Computed values

Formula	Symmetry	Case	Method	Remark	Result	measured
Na2TeO3	P-3, No. 147	-	DFT-PBEsol	-	crystallographic density Dx 4.079 g/cm³; avg. NN distance rNN 2.067 Å; unit cell dimension a 5.772 Å; lattice parameter c 6.253 Å; average bond length from Na to its 6 closest atoms 2.515 Å	-
Pd2Ni3	-	(100)-cut slab, about 7 Å thick ({211} on the underlying cubic axes), with Pt for the outermost Pd	DFT-PBE	-	mean density of states in a window of roughly ±0.2 eV centred on EF 1.690 states/eV per atom; electron spin polarization in an energy window around EF -75.62 %; largest on-site spin moment 0.827 μ_B	-
Sc5AlN6	C2/m, No. 12	Mn at the Sc position (MnSc) (site 1 of 3), 1 in 15	vdW-DF	doubtful: the moment doesn't fit the electron count, so bands are partly filled on this k-mesh	total magnetic moment per cell 2.303 μ_B; largest on-site spin moment 2.342 μ_B	-
TaNbO5	Pmn2_1, No. 31	-	HSE06@PBE	-	calculated lowest direct band-gap energy E_dir 4.568 eV	-
Hf5Nb3C8	P4/mmm, No. 123	-	DFT-PBEsol	-	mean density of states in a window of roughly ±0.4 eV centred on EF 0.247 states/eV per atom	-
WZ AlAs	-	-	DFT-PBEsol	-	unit cell dimension a 4.004 Å; lattice parameter c 6.581 Å	-
LiC	Immm	(010) surface, 12.0 Å film	DFT-HSE06	-	CBM depth below vacuum 3.15 eV	-
chalcopyrite CuInS2	I-42d, No. 122	-	DFT-r2SCAN	-	ΔHf -0.65 eV per atom	formation enthalpy = -221.7 kJ/mol
FeB(001) slab	Cmcm, No. 63	7.4 Å film	DFT-PBEsol	-	WF 5.10 eV	FeB (Pnma): work function = 3.6 eV
Fe3Co	-	(010)-cut slab, about 8 Å thick ({110} on the underlying cubic axes), with Pd for the outermost Co	rVV10	-	net spin moment 2.18 μB per atom	-
TiSnSe	P3m1, No. 156	In at the Sn position (InSn), 11.1% In	DFT-PBEsol	-	unit cell dimension a 3.341 Å; lattice parameter c 6.299 Å; avg. dopant–NN distance (12 neighbors) 3.192 Å; ΔV_atom/V_atom -0.138 %	-
GaAl5N6	P31m, No. 157	neutral N vacancy (VN) (site 1 of 3), 36-atom cell	DFT-PBE	-	mean radial displacement of the defect's first coordination shell (positive outward) -0.022 Å; maximum host-atom displacement 0.036 Å	-